First-principles data

Co3Ge2Hf3Si (P-62m)
functional: GGA-PBEsol
ΔHf: -0.77 eV/atom

La2RuAlO6 (R-3)
functional: GGA-PBE
ΔHf: -2.70 eV/atom

Ge2Sb2Te5 (Cm)
functional: DFT-LDA
ΔHf: -0.05 eV/atom
observed: Ge2Sb2Te5 (layered tetradymite-like, P-3m1): formation enthalpy = -96.16 kJ/mol (298 K, silver-saturated, extrapolated from 455-505 K, EMF of galvanic cells)

Ge3PdPt3Si (Pm)
functional: GGA-PBEsol
ΔHf: -0.55 eV/atom

InScN2 (P3m1)
functional: PW91
remark: doubtful: it includes the strain energy of another functional's geometry
ΔHf: -0.82 eV/atom

Co2F9Fe (P1)
functional: PBE+U
ΔHf: -2.36 eV/atom

ferroelectric LiTaO3 (R3c)
functional: SCAN
remark: doubtful: it includes the strain energy of another functional's geometry
ΔHf: -2.98 eV/atom
observed: formation enthalpy = -1416 kJ/mol (rhombohedral, powder, 298 K, oxide melt solution calorimetry with thermochemical cycle)

O4TiW (Cmmm)
functional: PW91
remark: doubtful: it includes the strain energy of another functional's geometry
ΔHf: -2.46 eV/atom

marcasite FeTe2 (Pnnm)
functional: MACE-MPA-0 (machine-learned potential)
remark: doubtful: it includes the strain energy of another functional's geometry
ΔHf: -0.21 eV/atom
observed: formation enthalpy = -17.3 kcal/mol, or -0.25 eV/atom (ε, 298 K)

Ga4Te2SeS (P3m1)
functional: PBEsol+D3
ΔHf: -0.44 eV/atom

AgSn (Pm-3m)
functional: DFT-LDA
ΔHf: 0.16 eV/atom

Sn2GePb (I212121)
functional: PET-OMat-S (machine-learned potential)
ΔHf: 0.13 eV/atom

Mg3S2Se (P3m1)
functional: GGA-PBEsol
ΔHf: -1.34 eV/atom

GeTe (P63/mmc)
functional: LAK
ΔHf: 0.17 eV/atom
observed: GeTe (R3m): formation enthalpy = -7.8 kcal/mol (298 K)

Mg7Hf (Fm-3m)
functional: r²SCAN+rVV10
remark: doubtful: it includes the strain energy of another functional's geometry
ΔHf: 0.11 eV/atom

Cu3Ir2Ni (P-3m1)
functional: GGA-PBE
ΔHf: 0.05 eV/atom